DFT results

* cubic perovskite PbSnO3 (Pm-3m, #221): PET-OMAD-S (machine-learned potential) bulk modulus 156 GPa
* Cd3SeTe2 (P-3m1, #164), at 3 GPa: GGA-PBEsol lattice constant a 4.076 Å, lattice constant c 10.16 Å, density 7.627 g/cm³, mean distance to the nearest neighbour 2.874 Å, shortest distance from Te to its first shell of neighbours 2.937 Å, longest distance from Te to its first shell of neighbours 2.954 Å
* Fe4C (Pm-3m, #221), on the lattice of V4C: LDA (VWN) net magnetic moment 1.93 μB/atom
* tetragonal PbTiO3, +1.2% biaxial strain in the (100) plane: revPBE volume 14.6 Å³/atom; vs expt.: unstrained PbTiO3 (P4mm): volume = 12.68 Å³/atom (298 K, diffraction)
* AuGaAlP3 (P3m1, #156): GGA-PBE density of states within about 0.2 eV of the Fermi level 0.337 states/eV per atom
* Hg2SSe (P-4m2), +1% uniaxial strain along [001]: GGA-PBEsol mean transverse strain -0.430 %
* TiO2 (P3221, #154), +1.6% biaxial strain in the (0001) plane: GGA-PBE (remark: doubtful) lowest optical phonon at the zone centre (negative if imaginary) 39.29 cm⁻¹
* L12 Pt3Al, on the lattice of Pt3Ga: GGA-PBE bulk modulus 205 GPa
* HfCrFe2 (P4/mmm, #123), -3.6% uniaxial strain along [001]: PET-MAD-S 1.6 (machine-learned potential) volume 12.8 Å³/atom
* W2SSe3 (P3m1, #156): PBE+D3(BJ) static dielectric constant 13.0
* SrIn2 (P6/mmm): PET-MAD-S 1.6 (machine-learned potential) elastic constant C44 25.35 GPa, Poisson's ratio (Hill average) 0.194, longitudinal speed of sound in a polycrystal 3.513 km/s, transverse speed of sound in a polycrystal 2.165 km/s, elastic Debye temperature 225.0 K
* trigonal K3NaCr2O8, +3% uniaxial strain along [0001]: HSE calculated band gap 4.40 eV
* WSiC2 (P3m1, #156): LDA volume 11.4 Å³/atom
* SmCo4P2 (P42/mnm): GGA-PBE volume 12.9 Å³/atom
* 312 MAX phase Ti3C2Ge, at 3 GPa: r2SCAN+D3(BJ) density of states within about 0.4 eV of the Fermi level 0.294 states/eV per atom
* fluorite-type SrCl2, -1% biaxial strain in the (001) plane: GGA-PBE volume 28.7 Å³/atom; vs expt.: unstrained SrCl2 (Fm-3m): volume = 28.30 Å³/atom (diffraction)